* KTlCl2 (P4/nmm): optB86b-vdW V/N 31.7 Å^3/atom
* AgHg3Te3I (Cm, monoclinic): HSE06+D3 V/N 33.6 Å^3/atom
* YPtSi (yttrium platinum silicide) (Pnma, orthorhombic), no spin: DFT (r2SCAN) V/N 18.6 Å^3/atom
* Ba-Cd-Tl compound BaCd2Tl2 (I4/mmm, tetragonal): DFT (r2SCAN) V/N 30.5 Å^3/atom
* cadmium phosphorus triselenide (R-3, rhombohedral): r2SCAN+D4 V/N 25.1 Å^3/atom
* Ba-Be-Sn compound BaBeSn3 (Pm-3m, cubic): DFT (r2SCAN) V/N 27.4 Å^3/atom
* lutetium borate (P6_322, hexagonal): DFT (r2SCAN) V/N 11.4 Å^3/atom [expt.: LuBO3 (R-3c): volume = 11.31 Å³/atom (diffraction)]
* KBeBO3 (P6_3/m, hexagonal): r2SCAN+rVV10 V/N 12.3 Å^3/atom
* BaCu2O2 (Fmmm): hybrid DFT (HSE06) V/N 15.1 Å^3/atom [expt.: BaCu2O2 (I41/amd): volume = 16.48 Å³/atom (diffraction)]
* Na2LiF3 (sodium lithium fluoride) (C2/c, monoclinic): DFT (PBEsol) V/N 11.1 Å^3/atom
* Sc2Re3Si4 (scandium rhenium silicide) (P2_1/c, monoclinic): DFT (r2SCAN) V/N 15.0 Å^3/atom [expt.: Sc2Re3Si4 (P41212): volume = 15.04 Å³/atom (diffraction)]
* Dy2Sc3S6 (dysprosium scandium sulfide) (P-31c, trigonal): DFT (r2SCAN) V/N 21.3 Å^3/atom